Calculated properties

r2SCAN predicts that a (10-10)-oriented surface of Co3 Ni1 (P6_3/mmc) has a surface energy of 2.4 J/m².
r2SCAN gives ScIn2Ga3O9 (P63cm) a net magnetic moment of 0.0 μB per atom.
r2SCAN gives Ag3 Na1 S8 Sc4 (R3m) a net magnetic moment of 0.0 μB per atom.
r2SCAN gives Cu1 Ga2 Nb1 (P4/mmm) a volume of 15 Å³ per atom.
r2SCAN, Reuss's bound at 300 K gives Au3 Sb4 Sc3 (I-43d) a Reuss bulk modulus at 300 K by r2SCAN of 85.3 GPa.
r2SCAN gives apatite Ca5(PO4)3F a net magnetic moment of 0.0 μB per atom.
As measured, CuWO4 (P-1) has a band gap of 2.3 eV (triclinic, wolframite-related, 300 K, optical absorption). r2SCAN+U gives triclinic CuWO4 (P-1) a calculated least direct gap of 2.24 eV and a calculated band gap with spin-orbit coupling of 2.12 eV.
r2SCAN+U gives Ga2 Ge2 Ni2 O9 (P-3c1) a density of 6.32 g/cm³ and an energy above competing phases of 68 meV/atom.
HSE06 with spin-orbit coupling where it matters, over all directions predicts that N2 W1 Zn1 (R3m) has a mean electron effective mass of 0.43 electron masses.
Boltzmann equation in r2SCAN+U, with Ca's mass set to 137.3 predicts that Ca1 Cu1 O6 Pt2 (Cmmm) (temperature: 300, mass of: Ca, mass: 137.3) (remark: without scattering by spins) has a mean lattice thermal conductivity at 300 K by the Boltzmann equation in r2SCAN+U, with one element's mass changed of 34.96 W/(m K), a lattice thermal conductivity in its best direction at 300 K by the Boltzmann equation in r2SCAN+U, with one element's mass changed of 52.24 W/(m K), a lattice thermal conductivity in its worst direction at 300 K by the Boltzmann equation in r2SCAN+U, with one element's mass changed of 25.46 W/(m K), a ratio of the best direction's lattice thermal conductivity to the worst's at 300 K by the Boltzmann equation in r2SCAN+U, with one element's mass changed of 2.05, a mean lattice thermal conductivity with one isotope of each element at 300 K by the Boltzmann equation in r2SCAN+U, with one element's mass changed of 36.22 W/(m K) and a lattice thermal conductivity along a at 300 K by the Boltzmann equation in r2SCAN+U, with one element's mass changed of 27.18 W/(m K).
Boltzmann transport in two models of scattering (r2SCAN's bands fitted to HSE06's, with spin-orbit coupling) gives Ca1 Pb1 Sn1 Te3 (I4mm) (temperature: 600, bands: hse06, doping: 19) a two-signed Seebeck coefficient at 600 K of -18 μV/K.
r2SCAN+rVV10 predicts that a (100)-oriented surface of Cl5 Cs1 Ge2 (Pmn2_1) has an ionization potential of 6.3 eV.
r2SCAN+rVV10 predicts that RhSiSe (P21/c) has a formation energy of -0.7 eV per atom.
r2SCAN+rVV10 predicts that a (0001)-oriented surface of Br1 I1 K2 Na2 Sb2 Sn2 (R3m) (remark: may be polar) has a surface energy of 0.7 J/m².
derived from displacements and Berry phases for the dielectric response (r2SCAN+U) predicts that Ge2 Mn4 O18 Ti3 (C2/m) has a lowest polar vibration of 144 cm⁻¹.
Monte Carlo on r2SCAN's valleys gives Al1 In1 P2 (P-4m2) (bands: r2scan, direction: fastest, kelvin: 300, field: 100, length: 50) a maximum drift velocity of electrons of 1.22 10⁷ cm/s, a field at which electrons reach 90% of their maximum velocity of 69 kV/cm, a fall of the electrons' velocity between the field of its maximum and twice that field of 16 %, a drift velocity of electrons at 100 kV/cm of 1.21 10⁷ cm/s, a mean energy of electrons at 100 kV/cm of 0.149 eV and a mean velocity of electrons over their first 50 nm at 100 kV/cm of 1.25 10⁷ cm/s.
Boltzmann transport with scattering in proportion to the density of states (r2SCAN's bands fitted to HSE06's, with spin-orbit coupling) gives Ge1 N4 Ti1 Zn2 (I-4) (temperature: 600, bands: hse06, doping: 21) a Seebeck coefficient with 10²¹ electrons per cm³ at 600 K, with scattering in proportion to the density of states of -44 μV/K and a Seebeck coefficient with 10²¹ holes per cm³ at 600 K, with scattering in proportion to the density of states of 159 μV/K.
r2SCAN+rVV10 predicts that Na2AgSb2 (C2/m) has a density of 5.01 g/cm³, an energy above competing phases of 17 meV/atom, a cohesive energy of 2.54 eV/atom and a states at Fermi level of 0.29 per eV per atom.
PBEsol gives Br3 O1 Ta1 (P2_1/m) an electronic permittivity of 3.63, a lowest optical vibration at Γ of 12 cm⁻¹, a highest vibration at Γ, with the longitudinal shift of 755 cm⁻¹ and a mean frequency of the polar vibrations of 70 cm⁻¹.
r2SCAN+DMFT at 600 K with a fixed double counting predicts that TmFe6Al6 (Immm) has a resistivity's change with a tenth of the assumed scattering rate of 8 %, a paramagnet's power factor at 600 K by DMFT of 0.0 μW/(cm K²) and a paramagnet's electronic thermal conductivity at 600 K by DMFT of 10.9 W/(m K).
In the lab, Cu2 Mg1 Se4 Si1 (Pmn21) shows a density of 4.676 g/cm³ (orthorhombic, single crystal, calculated from X-ray cell). r2SCAN gives Cu2 Mg1 Se4 Si1 (Pmn2_1) a density of 4.68 g/cm³, an energy above competing phases of 14 meV/atom and a cohesive energy of 3.68 eV/atom.
r2SCAN predicts that Y3InC2 (Cmcm) has a volume of 22 Å³ per atom.
r2SCAN+rVV10 gives a (010)-oriented surface of Cs1 Mg1 Pr1 S3 (Cmcm) (remark: 4f levels left out) an ionization potential of 3.6 eV.
r2SCAN with the gap of G0W0 from r2SCAN, with independent particles predicts that Li1 Na1 S3 Sc1 Se1 Y1 (R3m) (gap: G0W0, wavelength: 193, period: 100, width: 30, height: 150) has a film's refractive index n at 193 nm of 2.27 and a film's extinction coefficient k at 193 nm of 1.32.
r2SCAN predicts that Ba3 F1 Ge2 H3 Ni2 (Imm2) has a density of 5.21 g/cm³, an energy above competing phases of 37 meV/atom, a cohesive energy of 3.86 eV/atom and a states at Fermi level of 0.21 per eV per atom.
r2SCAN predicts that Al1 Cu2 Lu1 Ni2 (Cmmm) has a resistivity at 300 K of a square wire 8 nm wide in r2SCAN of 15.5 μΩ cm.
r2SCAN predicts that Al1 B6 Sc2 (P6/mmm) has a bulk modulus of 199 GPa.
r2SCAN predicts that Na4 Nb1 O4 (P2/c) has a bulk modulus of 51 GPa.
strained cells' stresses (r2SCAN+U+rVV10) predicts that Cl5 Cu1 Te1 (P-1) has a longitudinal modulus, as AMSET was given it of 29 GPa.
AMSET without the carriers' screening of phonons (r2SCAN's bands fitted to HSE06's, with spin-orbit coupling) predicts that Cu2 Mo1 O4 (P2/c) (temperature: 900, bands: hse06, carriers: holes, doping: 19) has a mobility of holes at 900 K by AMSET of 1 cm²/(V s), a mobility of holes at 900 K by AMSET along the second-best axis of 1 cm²/(V s), a share of polar phonons in the pure crystal's scattering of holes at 900 K of 90 %, a rate at which polar phonons scatter holes in the pure crystal at 900 K of 377.4 per ps, a mobility with 10¹⁹ holes per cm³ at 900 K by AMSET of 1 cm²/(V s) and a conductivity with 10¹⁹ holes per cm³ at 900 K by AMSET of 2 S/cm.
r2SCAN, of the electrons alone, at long wavelengths gives Ti3NbB3O13 (R3) a birefringence of 0.085 and a refractive index of 2.178.
full matrix elements in PBEsol, on HSE06's bands predicts that Cd1 Se2 Zn1 (P3m1) (carriers: electrons) has an electron mobility from full matrix elements of 850 cm²/(V s).